Calculated properties

| Formula | Symmetry | Case | Functional | Remark | Volume [Å³/atom] | experiment |
|---|---|---|---|---|---|---|
| WSeTe | P-6m2 | -1.5% biaxial strain in the (0001) plane | PBE+D3(BJ) | - | 21.4 | - |
| α-GeTe | R3m | - | RPBE | - | 29.6 | GeTe (Fm-3m): volume 27.16 Å³/atom (diffraction) |
| Mg3Sc | Pm-3m | - | PBE | doubtful | 22.9 | - |
| ordered In0.5Ga0.5S | P3m1 | - | PET-OMat-S+D3(BJ) (machine-learned potential) | - | 23.7 | - |
| Al4WTi | Amm2 | uniaxial [001] strain of +2% | EAM (force field) | - | 17.1 | - |
| NiSi | P4/mmm | - | PBE | - | 11.4 | NiSi (Pnma): volume 12.10 Å³/atom (diffraction) |
| HfZr2N3 | P-3m1 | +2.4% uniaxial strain along [11-20] | r2SCAN | - | 12.0 | - |
| ordered W0.5Mo0.5SSe | P3m1 | - | PBE+D3(BJ) | - | 18.5 | - |
| Li2SiO3 | Cmc21 | biaxially strained by -2.4% in the (100) plane | rigid-ion Morse (force field) | - | 9.8 | unstrained Li2SiO3 (Cmc21): volume 9.83 Å³/atom (298 K, diffraction) |
| ordered Hg0.5Zn0.5Se | R3m | - | PBE | - | 27.3 | - |
| GaIn2P3 | P3m1 | - | PBE | - | 24.6 | - |
| LiMoN2 | R3m | - | PBE | - | 9.7 | - |
| paraelectric TaLiO3 | - | at 4 gigapascals | LDA | - | 10.1 | TaLiO3 (R3c) at ambient pressure: volume 10.57 Å³/atom (293 K, diffraction) |
| ordered In0.5Al0.5Sb | P3m1 | - | r2SCAN | - | 32.2 | - |
| Sn2NiCu4Ag | Pm | biaxially strained by -0.8% in the (010) plane | MACE-MPA-0 (machine-learned potential) | - | 14.8 | - |
| Ta2C | Fd-3m | - | PET-OMat-S (machine-learned potential) | - | 14.1 | Ta2C (P-3m1): volume 13.77 Å³/atom (293 K, diffraction) |
| Al2GaIn3N6 | P3m1 | biaxially strained by +1% in the (10-10) plane | r2SCAN | - | 13.3 | - |
| PtCo3Fe2 | Cmmm | - | EAM (force field) | - | 11.4 | - |
| PdCo3 | Imm2 | uniaxial [100] strain of -1% | MEAM (force field) | - | 12.3 | - |
| Ga2InN3 | I-4m2 | - | r2SCAN | - | 12.7 | - |
| rock-salt RbF | - | - | SevenNet-0 (machine-learned potential) | - | 23.5 | volume 22.43 Å³/atom (diffraction) |
| PdPtMg2 | Fm-3m | uniaxial [111] strain of -0.5% | PBE | - | 16.0 | - |
| ordered Mg0.5Cd0.5Se0.75Te0.25 | Cm | - | PET-OMat-S (machine-learned potential) | - | 30.0 | - |
| ZnSiO3 | Ibam | - | PBE | - | 14.4 | ZnSiO3 (C2/c): volume 11.05 Å³/atom (diffraction) |